We ran r²SCAN on Ba2Na2KH5Br2 [I4/mmm, no. 139] and found that its volume is 22 Å³ per atom.
We ran r2SCAN+rVV10 on ScSbSe3 [Fdd2] and found that its volume is 27 Å³ per atom.
When tetragonal tungsten bronze Ta5Ba3O15 is calculated with r²SCAN, the volume is 14 Å³ per atom.
We ran r²SCAN on NiPt6Al2 [Fmmm] and found that its volume is 14 Å³ per atom.
When MnAgAsO4 [Pnma, no. 62] is calculated with r2SCAN+U+rVV10, the volume is 12 Å³ per atom.
We ran r²SCAN on Al2YLaO6 [Pbcm, no. 57] and found that its volume is 11 Å³ per atom.
When Zr4SrN5 [C2/m, no. 12] is calculated with r²SCAN, the volume is 13 Å³ per atom.
We ran r²SCAN on Li2C2 (dilithium acetylide) [Cmce, no. 64] and found that its volume is 12 Å³ per atom. As measured, Li2C2 (Immm) has a volume of 11.99 Å³/atom (diffraction).
We ran r2SCAN+rVV10 on laitakarite (Bi4Se3) and found that its volume is 31 Å³ per atom. Experimentally, Bi4Se3 (R-3m) has a volume of 30.08 Å³/atom (diffraction).
When pyrochlore LHO [Fd-3m, no. 227] is calculated with r²SCAN, the volume is 14 Å³ per atom.
We ran r2SCAN+U on Nd3Cu2GeTaTe4S3O28 [P1, no. 1] and found that its volume is 14 Å³ per atom.
When ReTa7La4Rb4O28 [P1, no. 1] is calculated with r2SCANh, the volume is 15 Å³ per atom.